Calculated properties

We ran DFT (PBE) on Ga5AlP6 in Cm and found that its directionally averaged hole effective mass (harmonic mean) is 0.273 m₀.

When ordered Sc1.5Al1.5YN4 in Cm (on the lattice of Sc3In2Al3N8) is calculated with DFT (PBE), the electron band mass is 0.48 m₀.

When cubic diamond (C) (+1.5% biaxial strain in the (001) plane) is calculated with GFN1-xTB (tight binding), the average volume per atom is 5.7 Å³/atom. Measurements on unstrained C (Fd-3m) find a volume of 5.67 Å³/atom (diffraction).

When As4OSe4Te in Cm is calculated with PBE+D3(BJ), the average volume per atom is 22.8 Å³/atom.

We ran DFT (r2SCAN) on In5P4As in Cm and found that its directionally averaged hole effective mass (harmonic mean) is 0.154 m₀.

We ran PET-MAD-S 1.6+D3(BJ) (machine-learned potential) on Mo4S6SeTe in Pm and found that its E_f is -0.91 eV/atom.

When Ti7SiC8 in P3m1 is calculated with optB88-vdW, the average volume per atom is 11.9 Å³/atom.

We ran DFT (LDA) on h-BN in P63/mmc (+2% biaxial strain in the (0001) plane) and found that its electron band mass is 0.50 m₀.

We ran HSE03 on a freestanding sheet of ordered InSe0.5S0.5 (+1% biaxial strain in its plane) (remark: doubtful) and found that its EA is 4.57 eV.

We ran DFT (PBEsol) on PdAuSn8 in C222 and found that its E_f is -0.22 eV/atom.

We ran DFT (r2SCAN) on Sn3Si in P-4m2 and found that its E_f is 0.11 eV/atom.

When PbH4 in Cmcm is calculated with DFT (PBE), the mean density of states in a window of roughly ±0.2 eV centred on E_F is 0.186 states/eV per atom.

When cubic CdTe is calculated with DFT (PBE), the directionally averaged hole effective mass (harmonic mean) is 0.139 m₀, the Voigt–Reuss–Hill shear modulus is 13.81 GPa, the modulus of elasticity (Hill average) is 36.73 GPa, the C11 is 47.13 GPa and the C12 is 30.23 GPa. Measurements on it find a hole mass of 0.72 mₑ (of the heavy hole), a shear modulus of 14.2 GPa, a Young's modulus of 38 GPa (polycrystal, 298 K), a C11 of 53.8 GPa (single crystal, 300 K) and a C12 of 37.4 GPa (single crystal, 300 K).

When Lu5NiPb3 in P63/mcm is calculated with DFT (PBE), the unit cell dimension a is 9.003 Å and the cell length c is 6.532 Å.

We ran GFN1-xTB (tight binding) on fluorite-type CoSi2 (+1.5% shear strain between [001] and [110]) and found that its energy relative to the unstrained structure is 0.575 meV/atom and its shear stress τ is 0.842 GPa.

We ran DFT (PBEsol) on Ge3SiO8 in C2/m (-0.8% uniaxial strain along [001]) and found that its directionally averaged hole effective mass (harmonic mean) is 1.294 m₀, its energy relative to the unstrained structure is 0.408 meV/atom and its uniaxial normal stress (compression negative) is -1.564 GPa.

We ran GLLB-SC on ordered W0.5Mo0.5SSe in P3m1 (-1% biaxial strain in the (0001) plane) and found that its electron band mass is 0.50 m₀.

We ran DFT (PBEsol) on LaLuF6 in P2/m and found that its E_f is -4.01 eV/atom.

We ran DFT (PBEsol) on tetragonal Ru2Si3 in P-4c2 (-4.5% uniaxial strain along [001]) and found that its uniaxial normal stress (compression negative) is -13.31 GPa.

We ran PET-OMat-S (machine-learned potential) on TaTi3Si3Ge in Pm (remark: without LO-TO splitting) and found that its highest phonon wavenumber at q = 0 (without LO–TO splitting) is 445 cm⁻¹.

We ran WC on ordered PbMgS1.75Se0.25 in Cm (-1% biaxial strain in the (100) plane) and found that its electron band mass is 0.74 m₀.

We ran DFT (PBEsol) on Pt2Ni2GeSi3 in Pm and found that its E_f is -0.58 eV/atom.

When BiRuAl2O6 in R3 (on the lattice of BiRuFe2O6) is calculated with DFT (PBEsol), the magnetic moment is 0.10 μB/atom.

We ran WC on a freestanding sheet of ordered Hf0.5Zr0.5Se2 (on the lattice of HfZrS4) and found that its mean density of states in a window of roughly ±0.2 eV centred on E_F is 0.125 states/eV per atom.

When AlP in P63mc (on the lattice of AlAs) is calculated with MACE-MPA-0 (machine-learned potential), the Voigt–Reuss–Hill shear modulus is 42.48 GPa, the modulus of elasticity (Hill average) is 102.9 GPa, the C11 is 118.6 GPa, the C12 is 32.91 GPa, the C13 is 24.96 GPa and the C33 is 132.5 GPa.

We ran DFT (PBE) on ZnSiN2 in P-6m2 and found that its mean density of states in a window of roughly ±0.2 eV centred on E_F is 0.273 states/eV per atom and its mean Fermi velocity ⟨v_F⟩ is 5.152 10⁵ m/s.

When ZrHf2S4Se2 in P3m1 is calculated with PET-OMat-S+D3(BJ) (machine-learned potential), the average volume per atom is 22.5 Å³/atom.

We ran DFT (PBE) on Ni2ZnGa in Pmm2 (-0.75% uniaxial strain along [001]) and found that its average volume per atom is 12.3 Å³/atom.

We ran DFT (r2SCAN) on cubic Na3PSe4 in I-43m (remark: without LO-TO splitting) and found that its highest phonon wavenumber at q = 0 (without LO–TO splitting) is 411 cm⁻¹.

When W2Mo2Ge3Si5 in Pm (+1% uniaxial strain along [010]) is calculated with DFT (PBEsol), the average volume per atom is 14.0 Å³/atom.

We ran DFT (PBE) on CrB-type HfPt and found that its average volume per atom is 19.0 Å³/atom. When HfPt (Pm-3m) is measured, the volume is 16.85 Å³/atom (diffraction).

When AgCuIn in Cm (+3% biaxial strain in the (001) plane) is calculated with DFT (r2SCAN), the average volume per atom is 17.0 Å³/atom.